Calculated properties

## NbAl8 (I4/mmm)
HSE06 results
D(E) averaged from about 0.2 eV below to about 0.2 eV above EF: 0.460 states/eV per atom

## BaGa₂Se₄ (Cccm), +2.25% equibiaxial strain in (010), other strain components zero
r2SCAN results
effective mass of electrons: 0.42 m0

## fcc ruthenium metal, biaxially strained by +1% in the (111) plane
r2SCAN results
average volume per atom: 13.8 Å³ per atom
experimental value: unstrained Ru (P63/mmc): volume 13.55 Å³/atom (diffraction)

## BaFeO₆Sc₂ (R3̄)
CHGNet 0.3.0 (machine-learned potential) results
elastic tensor component C44: 21.15 GPa
isotropic Poisson ratio (VRH): 0.313
polycrystalline longitudinal sound velocity: 5.616 km/s
polycrystalline shear wave velocity: 2.931 km/s
Debye characteristic temperature from elastic data: 402.1 K

## La2Cu2AlInGa4 (Pmm2)
HSE06 results
formation energy: -0.59 eV per atom

## tetrataenite (FeNi), [001] axis strained uniaxially by +1.2%
EAM (force field) results
ΔE vs. the undeformed cell: 0.529 meV per atom
uniaxial stress σ (positive in tension): 1.415 GPa

## Al₂Cd₂Te₅ (P3̄m1)
r²SCAN+D3(BJ) results
D_calc: 5.511 g/cm3
mean nearest-neighbor separation: 2.710 angstrom
a: 4.259 angstrom
c-axis length: 17.59 angstrom
⟨d⟩ from the Cd site to its 6 NNs: 2.979 angstrom

## Al₂Ba₃GaIr₃Sr₃ (Cm), [010] axis strained uniaxially by +1.6%
HSEsol results
calculated VBM–CBM gap: 0.00 eV

## TaW6Ru (P4/mmm)
HSE06 results
calculated VBM–CBM gap: 0.00 eV

## Co₄Cu₃Fe (Pmmm)
EAM (force field) results
minimum optical phonon frequency ω_min at the Γ point (imaginary modes negative): 137.6 cm⁻¹

## I₃OP (Pmn2₁)
r²SCAN+D4 results
calculated VBM–CBM gap: 2.47 eV

## AuCs₂P (Cmcm)
DD-RSH-CAM results
calculated minimum direct band gap: 1.742 eV